DFT (PBE) run on Li2ReCl6, sheet finished: IP = 6.56 eV
HSE06@PBE run on WS2, sheet finished: IP = 5.96 eV
AM05 run on ordered Ga0.25Al0.75N (010) surface [Cm, no. 8], 7.9 Å slab finished: IP = 5.61 eV
DFT (PBE) run on CdSiAs2, (11-20)-oriented film, ~8 Å thick, indexed on the ordered crystal's axes, outermost As replaced by Bi finished: IP = 4.39 eV
vdW-DF-C09 run on BN, two-dimensional crystal finished: IP = 6.04 eV
HSE06@PBE run on ordered GeS0.5Te0.5 (010) surface [Cm, no. 8], 6.0 Å slab finished: IP = 5.29 eV
PBE+D4 run on Hg3O2Cl2 (001) surface [P2_1/c, no. 14], 12.8 Å slab (remark: doubtful: the cells may differ in a second way, such as a distortion that only some of them made, so their differences needn't come from the stated change) finished: IP = 7.00 eV
DFT-LDA run on HfSn2S5Se [Cm, no. 8], two-dimensional crystal, 1-layer (remark: doubtful) finished: IP = 6.58 eV
DFT (PBE) run on Pb2SnTiO6 (100) surface [I4/m, no. 87], 11.4 Å slab finished: IP = 5.89 eV
PBEsol+D3(BJ) run on Ga2AsSb, (11-20) film, about 8 Å thick ({110} on the underlying cubic axes), with N for the outermost As finished: IP = 4.57 eV
DFT (PBEsol) run on low cristobalite (SiO2), (001) surface plane, 5.3 Å slab finished: IP = 7.77 eV; vs measured: SiO2 (amorphous): ionisation energy 9.4 eV
DFT-LDA run on Bi3SbTe6, sheet finished: IP = 5.39 eV
WC run on PbSe [Cmcm], sheet, 3 layers finished: IP = 4.46 eV
HSE06@PBE run on ferroelectric LiNbO3 (11-20) surface [R3c, no. 161], 7.7 Å slab finished: IP = 8.34 eV
optB88-vdW run on ordered GeS0.5Se0.5 [P2_1/m, no. 11], two-dimensional crystal, 3 monolayers finished: IP = 4.91 eV; vs measured: GeS0.5Se0.5 (alloy, Pnma): ionisation energy 5.6 eV (XPS)
DFT (PBE) run on columbite-type SnO2 (100) surface, 4.8 Å slab finished: IP = 7.86 eV; vs measured: SnO2 (rutile, P42/mnm): ionisation energy 8.5 eV
DFT (PBEsol) run on Al2O3 (11-20) surface [R3m, no. 160], 9.0 Å slab finished: IP = 6.73 eV
PBEsol+D3(BJ) run on ordered Mg0.5Cd0.5Cl2 [C2/m, no. 12], two-dimensional crystal, 1-layer finished: IP = 7.91 eV
HSE06 hybrid DFT run on InS [P63/mmc], sheet, 4 layers finished: IP = 6.38 eV
r2SCAN+rVV10 run on 3R-MoS2 [R3m, no. 160], two-dimensional crystal, 3 monolayers (remark: doubtful) finished: IP = 5.52 eV; vs measured: MoS2 (2H monolayer, P63/mmc): ionisation energy 6.02 eV (monolayer, UPS)
DFT (PBEsol) run on InGaAlN3 [P21], (001) surface, 9.8 Å film finished: IP = 6.13 eV
PBE+D3(BJ) run on ordered GaTe0.5Se0.5 [R3m, no. 160], two-dimensional crystal, 3 monolayers (remark: doubtful) finished: IP = 5.43 eV
DFT-LDA run on Ag2S (100) surface [P4_32_12, no. 96], 8.9 Å slab finished: IP = 5.70 eV
HSE06 hybrid DFT run on Cd2AsCl (11-20) surface [P3m1, no. 156], 8.9 Å slab finished: IP = 5.53 eV
r2SCAN+D4 run on ordered Hg0.5Zn0.5Se0.5Te0.5 (11-20) surface [P3m1, no. 156], 8.5 Å slab finished: IP = 5.48 eV
DFT (PBE) run on In3PAs2 (11-20) surface [P3m1, no. 156], 6.4 Å slab finished: IP = 4.91 eV
DFT-LDA run on Y3C2Br (11-20) surface [P-3m1, no. 164], 7.2 Å slab finished: IP = 2.87 eV
HSE06@PBE run on ZrPtSi [F-43m], (110) surface, 10.7 Å film (remark: doubtful: the step to a band edge, which was taken from another method's bands, may not hold here) finished: IP = 3.89 eV
DFT (PBEsol) run on Ca3S2Se (11-20) surface [P-6m2, no. 187], 8.0 Å slab finished: IP = 4.63 eV
r2SCAN meta-GGA run on KAlMo2O8 [P-3m1], (10-10) surface, 9.7 Å film finished: IP = 6.54 eV
AM05 run on MgZnSe2 [P63mc], (10-10) surface, 3.6 Å film finished: IP = 5.94 eV
DFT-LDA run on GaP (0001) surface [R-3m, no. 166], 6.4 Å slab finished: IP = 5.02 eV; vs measured: GaP (F-43m): ionisation energy 5.86 eV